Calculated properties

SCAN run on kagome Bi₅Ti₃Cs finished: incompressibility = 26 GPa
HSE06+D3, Reuss's bound, as under hydrostatic pressure run on calcite CaCO3 (R-3c) finished: incompressibility = 81 GPa; vs experiment: bulk modulus = 73.3 GPa (calcite, single crystal, 298 K, adiabatic)
HSE06 run on half-Heusler TiCoSb (F-43m) finished: incompressibility = 164 GPa
r2SCAN run on rock-salt BaO (Fm-3m, #225) finished: incompressibility = 76 GPa; vs experiment: bulk modulus = 75.4 GPa
revPBE+D3 run on wurtzite AlN (P63mc) finished: incompressibility = 203 GPa; vs experiment: bulk modulus = 201 GPa (ceramic, hot pressed, 1% porosity)
r²SCAN+D3 run on pyrite-type NiS2 (Pa-3) finished: incompressibility = 98 GPa; vs experiment: bulk modulus = 109 GPa (vaesite, isothermal, linear P-V fit to 4 GPa, static compression)
HSE06 run on pyrochlore Y2Ti2O7 (Fd-3m) finished: incompressibility = 207 GPa; vs experiment: bulk modulus = 204 GPa (high-pressure X-ray diffraction)
MS2 run on paraelectric SbSI (Pnma, #62) finished: incompressibility = 14 GPa